| Compound | Space group | System | Theory | Remark | Result | measured |
|---|---|---|---|---|---|---|
| V4WRu | - | (110) film, about 8 Å thick, with Rh for the outermost Ru | DFT-PBEsol | doubtful: the cells may be in different spin or electronic states, so their differences needn't come from the stated change | electron work function 4.76 eV | - |
| Hf14 Ir19 Pd2 Sc14 | P1 | close pair | hybrid DFT (HSE06) | doubtful: it includes the strain energy of another functional's geometry | pair interaction energy (negative = attractive) -0.009 eV | - |
| Pt5Cu3 | P1 | neutral Pt vacancy (site 1 of 5), 24-atom cell | DFT-PBEsol | - | density of states within about 0.4 eV of the Fermi energy 0.937 states/eV per atom | - |
| Al1 As2 Ga1 | Cm | - | DFT-PBEsol | - | density of states within about 0.4 eV of the Fermi energy 0.384 states/eV per atom | - |
| strontium orthostannate | P4₂/ncm | - | DD-RSH-CAM | - | calculated largest gap near EF 6.203 eV; calculated energy gap between occupied and unoccupied states 6.203 eV | Sr2SnO4 (Cmce): optical gap 4.6 eV (roughly, at an unstated temperature, by optical absorption) |
| V3Al | Fm-3m | neutral V-on-Al antisite, 32-atom cell | DFT (r2SCAN) | - | average outward displacement of the defect's nearest neighbors -0.098 Å; maximum host-atom displacement Δr_max 0.098 Å | - |
| Ag3 K1 Te2(110) | C2/m | 8.6 Å film | DFT (r2SCAN) | - | electron affinity (EA) 2.97 eV | - |
| Ag5 La4 Pd2(100) | P2/m | 14.8 Å film | MACE-MPA-0 (machine-learned potential) | - | E_surf 0.70 J m⁻² | - |
| 4H-silicon carbide(10-10) | - | 10.7 Å film, hydrogen-capped | hybrid DFT (HSE06) | - | calculated min. direct gap 3.617 eV | bulk SiC (3C, F-43m): smallest direct gap 6.0 eV (298 K) |
| SrGeBr4 | C2 | Li substituting for Ge, 1 in 6 | r2SCAN+rVV10 | - | calculated largest gap near EF 2.670 eV; calculated energy gap between occupied and unoccupied states 0.354 eV | - |
| N1 O2 Ti6(11-20) | P-31m | 7.7 Å film | hybrid DFT (HSE06) | doubtful: it includes the strain energy of another functional's geometry | E_surf 2.83 J m⁻² | - |
| D019 WIr₃(10-10) | P6₃/mmc | 9.5 Å film | r2SCAN+D3(BJ)-ATM | - | density of states within about 0.2 eV of the Fermi energy 0.561 states/eV per atom | - |
| Mg3RhAl3Si2 | P-62m | (10-10) surface, 5.8 Å film | r2SCAN+SOC | doubtful: it includes the strain energy of another functional's geometry | E_surf 1.11 J m⁻² | - |
| lead hafnate | C2/m | - | DFT (r2SCAN) | - | volume 15.2 Å3/atom | PbHfO3 (Pbam): volume 13.97 Å³/atom (diffraction) |
| C1 Ge5 Si6 | C222 | V_Ge⁰ center (site 2 of 3), 24-atom cell, from the pure elements | DFT (LDA) | doubtful: it includes the strain energy of another functional's geometry | formation energy E_f 2.93 eV | - |
| Bi3 O1 Se3 | P6₃/m | H_O center, 1 in 4 | r2SCAN+D3(BJ) | doubtful | density of states within about 0.4 eV of the Fermi energy 0.371 states/eV per atom | - |